First-principles data

## YZr₄O₉ (P1, no. 1)
r2SCAN results
mean atomic volume: 12.3 Å³ per atom

## GaZr₃N₂ (P6₃/mmc, no. 194)
r2SCAN results
mean atomic volume: 14.7 Å³ per atom

## GeSb4Te4 (P-3m1)
r2SCAN+rVV10 results
mean atomic volume: 30.8 Å³ per atom

## orthorhombic lanthanum manganite
r2SCAN+U results
mean atomic volume: 12.1 Å³ per atom
experiment: volume 12.12 Å³/atom (diffraction)